Simulation summary

We ran r2SCAN on tetragonal CCo₂RuSc (space group P4/mmm, No. 123) (+2% biaxial strain in the (001) plane) and found that its volume is 12.2 Å³/atom. We ran r2SCAN on hexagonal Al₂FeSi (space group P6₃/mmc, No. 194) and found that its lowest optical phonon at the zone centre (negative if imaginary) is 155.4 cm⁻¹. We ran LDA on monoclinic BaGe₂Se₈Sr₃ (space group Pm, No. 6) and found that its volume is 27.2 Å³/atom. We ran PBEsol on trigonal Li₂Pt₃ (space group P3̄m1, No. 164) and found that its lowest optical phonon at the zone centre (negative if imaginary) is 31.26 cm⁻¹, its resistivity from phonons at 300 K (in the basal plane) is 4.438 μΩ cm, its resistivity from phonons at 300 K (along c) is 268.9 μΩ cm and its electrons' mean free path at 300 K is 17.70 nm. We ran r2SCAN on chalcopyrite-type zinc silicon diphosphide (+1.5% biaxial strain in the (001) plane) and found that its volume is 19.2 Å³/atom. We ran r2SCAN on orthorhombic AgLi₃ (space group Cmmm, No. 65) and found that its density is 3.169 g/cm³, its mean distance to the nearest neighbour is 2.839 Å, its lattice constant a is 5.844 Å, its lattice constant b is 7.631 Å, its lattice constant c is 3.024 Å and its mean distance from the Li site to its 12 nearest neighbours is 2.884 Å. We ran PBEsol on hexagonal HfN₃Nb₂ (space group P6̄m2, No. 187) (remark: without LO-TO splitting) and found that its highest zone-center phonon frequency is 652 cm-1. When monoclinic HfNb₅ (space group C2/m, No. 12) is calculated with PET-OMAD-S (machine-learned potential), the lowest optical phonon at the zone centre (negative if imaginary) is 85.54 cm⁻¹. We ran LDA on SnCdS2 (space group P3m1) (remark: without LO-TO splitting) and found that its highest zone-center phonon frequency is 303 cm-1. When rhombohedral Br₂CaSr (space group R3̄m, No. 166) (+1.5% uniaxial strain along [1-100]) is calculated with HSE06 (remark: without LO-TO splitting), the highest zone-center phonon frequency is 147 cm-1. We ran DD-PBE0 on wurtz-stannite Ag₂CdS₄Si and found that its calculated band gap is 2.36 eV. Experiment gives Ag2CdS4Si (Pmn21) a band gap of 2.56 eV (powder, diffuse reflectance). When cubic CdLi₂Sn (space group F4̄3m, No. 216) is calculated with r2SCAN, the volume is 19.4 Å³/atom.